Computed values

We ran HSE06 on NaGeN (space group #186) and found that its computed direct band gap is 2.774 eV.
We ran PBEsol on the neutral Ca vacancy in titanite (calcium titanium silicate) (space group #15) (32-atom cell) and found that its M_tot per cell is 2 μB and its largest local spin magnetic moment μ_spin is 0.386 μB.
When the (11-20) InGa2Sb2Bi surface (space group #156) (4.5 Å film) is calculated with PBEsol, the computed direct band gap is 1.177 eV.
We ran SevenNet-0 (machine-learned potential) on Mg at the Sb position (site 3 of 3) in BiSb3S2Te4 (space group #8) (1 in 9) (remark: doubtful: it includes the strain energy of another functional's geometry) and found that its substitution energy is -1.86 eV.
When a neutral C-on-Ge antisite (site 2 of 2) in PbGeC2 (space group #156) (32-atom cell, from the pure elements) is calculated with r²SCAN (remark: doubtful: it includes the strain energy of another functional's geometry), the formation energy is 3.50 eV.
We ran r2SCAN+D3(BJ) on the neutral W vacancy in TaWS3Se (space group #156) (24-atom cell) and found that its DOS within ~0.4 eV of E_F is 0.572 states/eV per atom.
When L12 MnNi3 (space group Pm-3m) is calculated with PBE, the DOS within ~0.4 eV of E_F is 1.009 states/eV per atom, the DOS spin polarization near E_F is 14.66 % and the largest local spin magnetic moment μ_spin is 3.050 μB. Measurements on MnNi3 (Pm-3m) find an ordered moment of 3.2 μB (for Mn, ordered alloy).
We ran PBEsol on Ga2AlAs3 (space group #8) and found that its unit-cell edge length a is 6.942 Å, its cell length b is 12.03 Å and its lattice parameter c is 4.014 Å.
We ran HSE06 on WVS4 (space group #187) and found that its largest local spin magnetic moment μ_spin is 1.004 μB.
We ran r²SCAN on the (100) GeSc2SeTe3 surface (space group #44) (8.6 Å film) and found that its conduction band minimum below the vacuum level is 4.10 eV.
When HfZrO4 (HZO) (space group #88) is calculated with PBE (remark: doubtful), the reciprocal of the direction-averaged inverse hole effective mass is 1.316 m_0.
We ran PBE+D2 on a sheet of Mn2PAsS6 (space group Cm) (1 layer) (remark: doubtful) and found that its ionization potential (IP) is 4.80 eV.
When MgZnO2 (space group Pmmm) is calculated with PBEsol, the cell volume per atom is 9.6 Å³ per atom.
When La3Rh3Sn2Sb (space group #38) is calculated with PBEsol, the DOS within ~0.4 eV of E_F is 0.476 states/eV per atom and the mixing enthalpy with respect to P-62m LaRhSn and P-62m LaRhSb is -17.79 meV atom⁻¹.
When the (110) L21 Ni2MnSn surface (4.2 Å film) is calculated with PBE, the work function Φ is 4.18 eV.
We ran r²SCAN on the (110) surface of Pb2SSe (space group P4/mmm) (6.0 Å film) and found that its surface formation energy is 0.15 J/m².
When Tl at the In position in InAl3C3 (space group #187) (1 in 4) is calculated with PBE, the substitution energy is 0.52 eV.
We ran PBEsol on ZrTiSe3S (space group Amm2) (remark: doubtful: the cell and its end members may not have kept one structure) and found that its mixing enthalpy with respect to Cmmm ZrTiS4 and Cmmm ZrTiSe4 is 1.962 meV atom⁻¹.
When a (010)-oriented film of YScInN3 (about 7 Å thick (on the ordered crystal's own axes), with Al for the outermost Y) is calculated with WC, the ionization potential (IP) is 4.65 eV.
We ran r²SCAN on Ba3P4 (space group #43) and found that its cell volume per atom is 30.4 Å³ per atom. As measured, it has a volume of 29.74 Å³/atom (diffraction).
We ran LDA on FeIn2O4 (space group #227) (remark: doubtful) and found that its DOS within ~0.4 eV of E_F is 0.455 states/eV per atom and its DOS spin polarization near E_F is -94.31 %.
We ran PBE on BaSr2TiSn2O9 (space group #164) and found that its one-third of the trace of the high-frequency dielectric tensor is 4.872, its direction-averaged n(0) is 2.207 and its optical birefringence (extraordinary minus ordinary) is -0.008.
We ran r2SCAN+D4 on a 2D slab of InGaSSe (space group #160) (1 layer) (remark: doubtful) and found that its ionization potential (IP) is 6.20 eV.
We ran HSEsol on Ge substituting for N (site 5 of 6) in In2Ga3AlN6 (space group P3m1) (4.17% Ge) (remark: doubtful) and found that its M_tot per cell is 0.318 μB and its largest local spin magnetic moment μ_spin is 0.027 μB.